Compound  Symmetry  Theory  Remark  Result  measured
MnCu3Au3  P63/m  r2SCAN meta-GGA  -  electrons per atom (filled shells, Mn 3d) 5.5; band centre from the Fermi level (filled shells, Mn 3d) -3.44 eV; electrons per atom (filled shells, Cu 3d) 9.8; band centre from the Fermi level (filled shells, Cu 3d) -2.74 eV; electrons per atom (filled shells, Au 5d) 9.7; band centre from the Fermi level (filled shells, Au 5d) -4.84 eV  -
ZnPt₁₂Mg₃  P4/mmm  r2SCAN meta-GGA  -  wavelength (dip in reflectance) 610 nm; reflectance (dip in reflectance) 62 %  -
LaPt3P  P4mm  r2SCAN meta-GGA  -  resistivity times mean free path along worst axis 16.3 ×10⁻¹⁶ Ω m²  -
TiMnP  Pnma  r2SCAN meta-GGA  -  magnon bandwidth 389 meV  -
UPaCs₂Se₆  Fm3̄m  HSE06 hybrid DFT  -  calculated band gap 1.03 eV  -
NiLa₄B₁₄  P4/mnc  r2SCAN meta-GGA  -  states at the Fermi level 0.16 per eV per atom  -
BaLaAgTeS2  Cmcm  r2SCAN+rVV10  -  nearest neighbours (Ag–S) 2.54 Å; nearest neighbours (Ag–Te) 2.77 Å; nearest neighbours (La–S) 2.92 Å; nearest neighbours (Ba–S) 3.26 Å  -
Sn₃Sb₂Se₆  P3̄  r2SCAN+rVV10  -  electrons per atom (filled shells, Sn 5s) 1.9; band centre from the Fermi level (filled shells, Sn 5s) -6.83 eV; electrons per atom (filled shells, Sn 5p) 1.7; electrons per atom (filled shells, Sb 5s) 1.8; band centre from the Fermi level (filled shells, Sb 5s) -10.05 eV; electrons per atom (filled shells, Sb 5p) 2.6  -
YbAl3  Pm-3m  r2SCAN meta-GGA  -  formation energy -0.39 eV per atom  formation enthalpy -130 kJ/mol (give or take 0.021, by direct calorimetry)
C₁₂H₁₈BBrN₃P  P1̄  r2SCAN+rVV10  -  elastic constant (C11) 15.3 GPa; elastic constant (C12) 8.1 GPa; elastic constant (C13) 8.7 GPa; elastic constant (C22) 13.0 GPa; elastic constant (C23) 6.7 GPa; elastic constant (C33) 11.2 GPa  -
MnInSnCl5  C2/c  r2SCAN+U+rVV10 shifted to the HSE06 gap  -  onset of direct absorption at 1 per μm 4.01 eV; calculated onset above band gap 0.23 eV; onset of direct absorption at 10 per μm 4.09 eV; direct absorption at 589 nm 0.00 per μm; efficiency of an ideal solar cell 0.5 μm thick by direct absorption 0.0 %  -
Cr₂MnGeSe₆  R3  r2SCAN meta-GGA  -  electron density of states mass 2.7 m_e; effective density of conduction states at 300 K 1.1e+20 per cm³; distance to the next conduction band of its spin 0.07 eV; hole mass 0.95 m_e; hole density of states mass 1.3 m_e; effective density of valence states at 300 K 3.7e+19 per cm³  -
CeNiP₂O₈  P3̄m1  HSE06 hybrid DFT  -  calculated band gap 2.27 eV  -
Cu₃Mg₂P  P6₃/mmc  r2SCAN meta-GGA  -  volume 13.8 Å³ per atom  -
SrAu4  I4/mmm  r2SCAN meta-GGA  elastically unstable  elastic constant (C11) 133 GPa; elastic constant (C12) 97.5 GPa; elastic constant (C13) 58.2 GPa; elastic constant (C33) 99.6 GPa; elastic constant (C44) -2.6 GPa; elastic constant (C66) 11.2 GPa  -
TiFeO₄  I4̄m2  HSE06 hybrid DFT  -  calculated band gap 0.00 eV  -
Ga₂PtMg₂  C2/m  r2SCAN meta-GGA  -  colour CIELAB (L*) 85; colour CIELAB (a*) -1; colour CIELAB (b*) 10; colour CIELAB (C*) 10  -
TcSc₃Na₄O₈  R3̄m  r2SCAN meta-GGA  -  electrons per atom (filled shells, Sc 3d) 1.2; band centre from the valence band top (filled shells, Sc 3d) -5.41 eV; electrons per atom (filled shells, Tc 4d) 5.2; band centre from the valence band top (filled shells, Tc 4d) -3.29 eV; electrons per atom (filled shells, O 2p) 5.1; band centre from the valence band top (filled shells, O 2p) -5.00 eV  -
Mg3Ru2  P4132  r2SCAN meta-GGA  -  reflectance (450 nm) 60 %; reflectance (550 nm) 58 %; reflectance (633 nm) 56 %; reflectance (650 nm) 57 %  -
low cordierite Al₄Mg₂Si₅O₁₈  -  r2SCAN meta-GGA  -  mean Bader basin volume (Mg) 4.8 Å³; mean Bader basin volume (Al) 3.5 Å³; mean Bader basin volume (Si) 2.7 Å³; mean Bader basin volume (O) 17.5 Å³  -
YTe  P6₃/mmc  r2SCAN+rVV10  -  states at the Fermi level 0.40 per eV per atom  -
Ho₂DyRb₃O₆  C2/m  HSE06 hybrid DFT  4f levels left out  calculated band gap 5.09 eV  -
NiCo₅Ti₄  P4/mmm  r2SCAN meta-GGA  -  resistivity times mean free path along worst axis 43.0 ×10⁻¹⁶ Ω m²; spin polarisation of current 34 %  -
Pt3GeBi2  Cmcm  r2SCAN meta-GGA  -  bulk modulus 125 GPa  -